Computed values

Calculations on Mg2HfSiO6 in R3 with DFT-PBE (remark: doubtful) yield a directionally averaged hole effective mass (harmonic mean) of 3.020 m₀. Calculations on Fe2Pt in I4/mmm with MACE-MPA-0 (machine-learned potential) yield a V/N of 13 Å^3/atom. Calculations on ordered Ge2.5Si0.5N4 in Pm with DFT-r2SCAN (remark: doubtful: it includes the strain energy of another functional's geometry) yield an E_f of -0.3 eV per atom. Calculations on YNbCoAu in Amm2 (under 12 GPa) with rSCAN yield a near-Fermi-level density of states (DOS, window half-width ≈ 0.2 eV) of 0.468 states/eV per atom and a Fermi-surface average of vF of 3.748 10⁵ m/s. Calculations on vanadium(V) oxide in I4/mmm with DFT-PBEsol yield an E_f of -2.1 eV per atom. In the lab, V2O5 (Pmmn) shows a formation enthalpy of -373 kcal/mol (298 K). With DFT-r2SCAN, we obtain for rock-salt chromium mononitride in Fm-3m (remark: not the ground state) a net spin moment of 1.5 Bohr magnetons per atom. With SCAN, we obtain for Cr2Pt2SnSb in R3m (remark: not the ground state) a net spin moment of 1.1 Bohr magnetons per atom. With DFT-r2SCAN, we obtain for RbFeCl3 in P63/mmc ((0001) plane strained biaxially by +2%) a V/N of 27 Å^3/atom. Calculations on InAlO3 in P63/mmc ((0001) plane strained biaxially by +2%) with HSE06@PBE yield a theoretical minimum direct band gap of 4.158 eV. Calculations on AuTe2I in Pmma ((001) plane strained biaxially by -3%) with LAK yield an energy relative to the unstrained structure of 12.02 meV/atom and a mean in-plane stress (negative in compression) of -1.869 GPa. With PET-OMAD-S (machine-learned potential), we obtain for MgCdHf2O6 in R3 a V/N of 12 Å^3/atom. With HSE06@PBE, we obtain for a sheet of W2Mo2Se3STe4 (+0.5% biaxial strain in its plane) a theoretical minimum direct band gap of 1.687 eV. Calculations on FeCoGe2 in P21 with DFT-PBEsol yield a net spin moment of 0.3 Bohr magnetons per atom. With DFT (LDA), we obtain for Li2CuClBr2 in P3m1 a theoretical electronic band gap of 2.1 eV. With AM05, we obtain for FeZn13 in C2/m a V/N of 13 Å^3/atom. As measured, it has a volume of 14.66 Å³/atom (293 K, diffraction). Calculations on pyrite-type MgTe2 in Pa-3 (-1.5% biaxial strain in the (111) plane) with PET-OMat-S+D3(BJ) (machine-learned potential) (remark: without LO-TO splitting) yield an ω_max(Γ) of 246 cm⁻¹. Calculations on B2NP in R3m (-1% biaxial strain in the (0001) plane) with GFN1-xTB (tight binding) yield an energy relative to the unstrained structure of 2.711 meV/atom and a mean in-plane stress (negative in compression) of -4.943 GPa. With DFT-PBE, we obtain for Pb3W2O9 in R-3c a theoretical electronic band gap of 2.7 eV. With DFT-PBE, we obtain for Ga3AlN4 in P-43m (-1% uniaxial strain along [111]) an energy relative to the unstrained structure of 1.322 meV/atom and a σ_uniaxial (tensile > 0) of -3.573 GPa. Calculations on Ir2PtPdSi4 in Pm with DFT-PBEsol yield an E_f of -0.8 eV per atom. With PET-OMat-S (machine-learned potential), we obtain for ScVAlAs in Pm (remark: without LO-TO splitting) an ω_max(Γ) of 387 cm⁻¹. Calculations on WCrO4 in P-421m ((110) plane strained biaxially by +1.5%) with DFT-PBEsol yield a largest atomic spin magnetic moment of 1.457 μB, an energy relative to the unstrained structure of 7.694 meV/atom and a mean in-plane stress (negative in compression) of 8.496 GPa. With PET-MAD-S 1.6 (machine-learned potential), we obtain for MgAl in P4/mmm a V/N of 19 Å^3/atom. With DFT-PBE, we obtain for Ca2MnSi3 in P6/mmm a cell length a of 9.388 Å and a cell parameter along the c axis of 4.125 Å. With LDA (VWN), we obtain for LiCuO2 in Cmcm (remark: doubtful: it includes the strain energy of another functional's geometry) a ΔE relative to C2/m of 71.86 meV/atom. Calculations on BTaSi2 in R3m (at 8 GPa) with PET-OMAD-S (machine-learned potential) yield a V/N of 13 Å^3/atom. Calculations on Pb6SSe3Te2 in Pm with PET-OMAD-S (machine-learned potential) yield an incompressibility of 47 GPa. Calculations on Cu2SiO4 in I41/amd (under uniaxial strain of -0.75% in the [001] direction) with DFT-PBEsol yield a near-EF spin polarization of -5.52 %, a largest atomic spin magnetic moment of 0.583 μB and an energy relative to the unstrained structure of 0.252 meV/atom. Calculations on molybdenum in Fm-3m with MACE-MPA-0 (machine-learned potential) yield a total energy with respect to the body-centered cubic phase of 421.0 meV/atom. With DFT-PBEsol, we obtain for LaHg2 in P6/mmm a theoretical density of 11.82 g/cm^3, an average distance from each atom to its closest neighbor of 3.049 Å, a cell length a of 4.996 Å, a cell parameter along the c axis of 3.511 Å and an avg. NN distance at the Hg site (3 neighbors) of 2.885 Å. As measured, LaHg2 (P6/mmm) has a = 4.95, c = 3.63 Å (C32). Calculations on MgZn3O4 in I-42m (+0.75% biaxial strain in the (001) plane) with PET-OMAD-S (machine-learned potential) yield a V/N of 12 Å^3/atom. Calculations on titanium(IV) sulfide in P-3m1 (+3% equibiaxial strain in (0001), other strain components zero) with DFT (LDA) (remark: without LO-TO splitting) yield an ω_max(Γ) of 361 cm⁻¹.